DFT results

Within r2SCAN+rVV10, IrMnSn [F4̄3m] is found to have a volume per atom of 19.2 Å^3/atom. Experiment gives it a volume of 19.69 Å³/atom (diffraction).
Ge₆MgNi₆ [P6/mmm] was studied in DFT-r2SCAN, where its volume per atom equals 13.2 Å^3/atom.
Within DFT-r2SCAN, Cr₂RuV₃ [P4/mmm] is found to have a volume per atom of 12.5 Å^3/atom.
Within r2SCAN+SOC, Mg2Y2Ag3Au [I4mm] is found to have a volume per atom of 20.9 Å^3/atom.